Calculated properties

[GLLB-SC] InAl2P3 (#156): calculated E_gap = 2.4 eV
[MEAM (force field)] MnFeNi2 (#47): B0 = 173 GPa
[SCAN] Al4Se3 (#166) (remark: doubtful: it includes the strain energy of another functional's geometry): formation energy per atom = -0.3 eV/atom
[GW (G0W0 from PBE)] Ga3AlN4 (#156), +2% isotropic strain within the (0001) plane: calculated Eg^dir = 3.328 eV; vs measured: Ga3AlN4 (alloy, P63mc): band gap 3.95 eV (film, 106 nm, 300 K, spectroscopic ellipsometry)